Compound & Space group & System & Functional & Remark & Average volume per atom [Å^3/atom] & observed \\
\hline
Mg3Zr2 & No. 166 & - & EAM (force field) & - & 23 & - \\
LiLuRuH6 & No. 216 & - & DFT (r2SCAN) & - & 8 & - \\
NaCu3TiS4 & P-43m & - & PET-OMat-S (machine-learned potential) & - & 20 & - \\
AuH4WNS4 & No. 82 & - & r2SCAN+D3(BJ) & - & 16 & - \\
Rb3CuI2 & No. 71 & +0.5% equibiaxial strain in (001) & hybrid DFT (HSE06) & - & 51 & - \\
MoRu4Co & No. 146 & - & DFT (r2SCAN) & - & 13 & - \\
Ba2LaRuO6 & No. 2 & - & MACE-MPA-0+D3(BJ) (machine-learned potential) & not the ground state & 16 & volume 15.59 Å³/atom (diffraction) \\
TiW & No. 35 & - & r2SCAN+SOC & - & 16 & - \\
Li4CaAs2 & No. 166 & - & PET-OMat-S+D3(BJ) (machine-learned potential) & - & 17 & - \\
Ba2SrSO6 & No. 225 & - & DFT-PBEsol & - & 13 & - \\
NaNbO3 & P4mm & - & AM05 & - & 12 & NaNbO3 (Pbcm): volume 11.89 Å³/atom (diffraction) \\
ScNbAl4 & No. 216 & - & LAK & - & 17 & - \\
Ba3SrSn8 & Pmn21 & - & hybrid DFT (HSE06) & - & 36 & - \\
HfZrS3Se & No. 6 & - & r2SCAN+D3(BJ) & - & 23 & - \\
PdPtCl6 & No. 148 & - & rev-vdW-DF2 & - & 21 & - \\
Cd4HgS5 & No. 119 & - & hybrid DFT (HSE06) & - & 26 & - \\